Simulation summary

According to rVV10, F3 H2 P1 (Cmcm) (remark: doubtful: two programs disagree under rVV10) has a volume of 11.2 Å³/atom.
At the vdW-DF-cx level, Ag2 Hg1 Si1 Te4 (I$\bar{4}$2m) shows a volume of 30.9 Å³/atom.
At the BEEF-vdW level, Ga4CN2O (I-42m) shows a volume of 12.3 Å³/atom.
According to vdW-DF3-opt1, kesterite-type Cu$_{2}$ZnSnSe$_{4}$ (+1% biaxial strain in the (100) plane) has a volume of 23.1 Å³/atom. As measured, unstrained Cu2ZnSnSe4 (I-42m) has a volume of 22.93 Å³/atom (diffraction).
At the hybrid DFT (HSE06) level, As2 Cd2 P1 Sb1 Si2 (C2) (-1% uniaxial strain along [010]) shows a volume of 24.6 Å³/atom.
At the DFT (PBEsol) level, B2 Ca1 Pt6 (P6/mmm) shows a volume of 16.1 Å³/atom.
According to r2SCAN-L, Ge1 Si1 W2 (Cmmm) has a volume of 15.1 Å³/atom.
At the Stillinger-Weber (force field) level, Cd2 S1 Se1 (P$\bar{4}$m2) (2 + 2 superlattice) shows a volume of 26.2 Å³/atom.
According to DFT (PBEsol), PbSnSSe (R3m) (-3% biaxial strain in the (0001) plane) has a volume of 25.2 Å³/atom.
At the PET-MAD-S 1.6 (machine-learned potential) level, Ag3 Cu2 V1 (P4/mmm) (remark: not the ground state) shows a volume of 14.7 Å³/atom.
At the HSE06+D3(BJ) level, GeSe2 (R-3m) (remark: doubtful: it relaxed to a cell whose proportions differ from the given one's by over 8%) shows a volume of 22.0 Å³/atom.
At the DFT (r2SCAN) level, tetragonal KN3 (I4/mcm) shows a volume of 16.3 Å³/atom. Measurements on it find a volume of 16.62 Å³/atom (diffraction).